When Tl2ZrTe3 (P21/m) (start: r²SCAN) is calculated with GW (G₀W₀@r2SCAN), the calculated E_g is 0.47 eV.

When ScRbO2 (R-3m) (start: HSE06) is calculated with GW (G₀W₀@HSE06), the calculated E_g is 6.23 eV.

When orthorhombic SiAs2 (Pbam) is calculated with HSE06, the calculated E_g is 1.50 eV.

When Be15CuO16 (Cm) is calculated with HSE06, the calculated E_g is 3.44 eV.

We ran r²SCAN on ScZr3N (Pmn21) and found that its calculated E_g is 0.00 eV.

When TaBa2N3 (C2/c) is calculated with HSE06, the calculated E_g is 2.98 eV.

We ran r2SCAN0 on HgCa26O27 (Fm-3m) and found that its calculated E_g is 5.36 eV.

We ran r²SCAN on Zn12CuSc24N12 (Amm2) (nonmagnetic calculation) and found that its calculated E_g is 0.00 eV.

We ran HSE06 on Hg2Ge2Sb3P (C2) and found that its calculated E_g is 0.00 eV.

We ran r2SCANh on VSr2N3 (C2/c) and found that its calculated E_g is 2.52 eV.

When Ba4In2Te2S5 (P4/mbm) is calculated with HSE06, the calculated E_g is 2.92 eV.

When wakefieldite (VYO4) is calculated with DD-RSH-CAM with spin-orbit coupling, the calculated E_g is 6.11 eV. Measurements on VYO4 (I41/amd) find a band gap of 3.8 eV (zircon, single crystal, optical absorption and reflectance).

We ran HSE06 on HfAg2Ba2Se5 (C2/m) and found that its calculated E_g is 0.97 eV.

We ran HSE06 on CuPS (Pnma) and found that its calculated E_g is 0.53 eV.

When CuAgI2 (I-42d) is calculated with HSE06, the calculated E_g is 2.40 eV.

We ran HSE06 on Mg4Sb2Te (I-42d) and found that its calculated E_g is 0.48 eV.